Task: estimate the PET-OMat-S (machine-learned potential) result for the indium arsenide InAs (+1.5% uniaxial strain along [111]).
Answer: V/N 29.9 Å³/atom
Experiment gives unstrained InAs (F-43m) a volume of 27.79 Å³/atom (diffraction).

Q: What does GGA-PBE give for Pt3Zn3SiSn (Amm2)?
A: The calculated E_gap is 0.00 eV.

Task: estimate the r2SCAN meta-GGA result for Sb (No. 141).
Answer: near-Fermi-level density of states (DOS, window half-width ≈ 0.4 eV) 0.516 states/eV per atom and ω_max(Γ) of the simulation cell 91.55 cm-1

Task: estimate the GGA-PBEsol result for SnSi2 (C2/m) (+2% uniaxial strain along [001], other dimensions held).
Answer: near-Fermi-level density of states (DOS, window half-width ≈ 0.4 eV) 0.168 states/eV per atom, E_strained − E_unstrained 3.522 meV per atom and axial stress under uniaxial loading (tensile positive) 2.324 GPa

Task: estimate the GGA-PBE result for orthorhombic tridymite (SiO2) (No. 20).
Answer: V/N 15.7 Å³/atom
In the lab, it shows a volume of 15.08 Å³/atom (diffraction).

Q: What does GGA-PBEsol give for ordered Ta0.5Nb0.5C (No. 123)?
A: The E_form is -0.65 eV per atom.

Task: estimate the MACE-MPA-0 (machine-learned potential) result for BaSrTiSnO6 (P4/nmm).
Answer: E_form -2.80 eV per atom

Task: estimate the PBE+U result for the calcium cobalt chromium oxide CaCoCr3O8 (No. 166).
Answer: E_form -2.12 eV per atom